Crystal & Symmetry & System & Theory & Remark & Result & expt. \\
\hline
B2 OsHf & - & - & rev-vdW-DF2 & - & volume 17.0 Å³ per atom & volume 16.99 Å³/atom (diffraction) \\
ZnO & F$\bar{4}$3m, cubic & +1.5% equibiaxial strain in (111) & PBE+D3 & - & calculated band gap 0.57 eV & unstrained ZnO (zinc blende, F-43m): band gap 3.27 eV \\
beta-SiC & - & uniaxially strained by -2% along [001] & HSE06 & - & calculated band gap 2.04 eV & unstrained SiC (β (cubic, diamond-type), F-43m): band gap 2.2 eV \\
wurtzite Si$_{0.5}$Ge$_{0.5}$ & P6$_{3}$mc, hexagonal & -0.8% equibiaxial strain in (0001) & GFN1-xTB (tight binding) & - & hole mass (harmonic mean over directions) 0.273 m_e; energy relative to the unstrained cell 1.565 meV/atom; mean in-plane stress, positive in tension -1.368 GPa & - \\
ZnNa$_{2}$Ge & F$\bar{4}$3m, cubic & - & PBEsol & - & formation energy -0.01 eV per atom & - \\
rock-salt NaCl & - & - & r2SCAN & - & density 2.218 g/cm³; mean distance to the nearest neighbour 2.797 Å; lattice constant a 5.594 Å; mean distance from the Na site to its 6 nearest neighbours 2.797 Å & density 2.16 g/cm³ (face-centred cubic), a = 5.63 Å (NaCl type, 298 K) \\
sudburyite (PdSb) & - & +1% equibiaxial strain in (0001) & PET-OMAD-S (machine-learned potential) & - & volume 20.4 Å³ per atom & unstrained PdSb (P63/mmc): volume 20.10 Å³/atom (diffraction) \\
TiSiC$_{2}$ & P$\bar{4}$m2, tetragonal & -2% equibiaxial strain in (110) & BLYP & - & mean electron effective mass 0.53 electron masses & - \\
Sn$_{3}$Ag & I4/mmm, tetragonal & - & PBEsol & without LO-TO splitting & highest zone-center phonon frequency 125 cm⁻¹ & - \\
MgCN$_{2}$ & R$\bar{3}$m, rhombohedral & - & PBEsol & - & hole mass (harmonic mean over directions) 1.171 m_e & - \\
Y2B & R-3m & - & r2SCAN & - & resistivity times mean free path, ρλ (along c) 18.75 10⁻¹⁶ Ω m² & - \\
BAlPSb & P3m1, trigonal & - & PBEsol & - & bulk modulus 91 GPa & - \\